Calculated properties

hybrid DFT (HSE06) gives LiAg3Bi4Zr2O8Se4 (C222) (remark: doubtful: it includes the strain energy of another functional's geometry) an excess enthalpy over a mechanical mixture of I4/mmm Li2Bi2ZrO4Se2 and I4/mmm Ag2Bi2ZrO4Se2 of 0.840 meV atom⁻¹.
hybrid DFT (HSE06) gives VCrGe2O8 (Imm2) an average volume per atom of 9.5 Å3/atom.
DFT (r2SCAN) predicts that IrCoCuAl(110) surface (F-43m) (4.1 Å thick) has a γ_surf of 1.92 J/m².
r²SCAN+rVV10 predicts that Fe substituting for Ga (next to 1 In, 1 S and 2 Se) in a sheet of InGa3Se3S (1 in 12) (remark: doubtful: it includes the strain energy of another functional's geometry) has an energy of substitution of 1.60 eV.
HSE06+D3 predicts that Sb incorporated on the Bi sublattice (4-fold site) in Bi2OS2 (P4/nmm) (25% Sb doping) (remark: doubtful: differences from other cells or methods may come from unequal k-meshes, smearings or other settings) has a theoretical largest energy gap near the Fermi level of 0.919 eV and a theoretical electronic gap between occupied and empty levels of 0.919 eV. As measured, Bi2OS2 (P4/nmm) has an optical gap of 0.99 eV (from a Tauc plot that assumes a direct transition, at an unstated temperature, by diffuse reflectance, on a powder).
DFT (r2SCAN) predicts that Mo incorporated on the Cr sublattice (site 5 of 5) in Ta3Cr5N4 (P4mm) (20% Mo doping) (remark: doubtful) has a lattice parameter along the a axis of 3.015 angstrom, a c of 14.84 angstrom, a mean dopant–nearest-neighbour distance of 2.222 angstrom and a relative change in mean atomic volume of 2.606 %.
HSE12s predicts that Au2PdSn(100) surface (I-4m2) (8.2 Å thick) (remark: doubtful: it includes the strain energy of another functional's geometry) has a γ_surf of 0.93 J/m².
DFT (r2SCAN) gives eta-Ti3N2(11-20) surface (7.5 Å thick) a work function φ of 3.13 eV.
hybrid DFT (HSE06) predicts that MnFe3PtNi3(010) surface (Imm2) (9.0 Å thick) has a work function φ of 4.23 eV.
TM gives Hf3Pb (P63/mmc) an average volume per atom of 21.6 Å3/atom.
PET-OMat-S (machine-learned potential) predicts that ordered Ta0.25Nb0.75Pt3 (Fmm2) has an E_f of -0.68 eV/atom.
DFT (r2SCAN) predicts that MgLaPtGe2 (I-4m2) has a lattice parameter along the a axis of 4.253 angstrom and a c of 11.08 angstrom.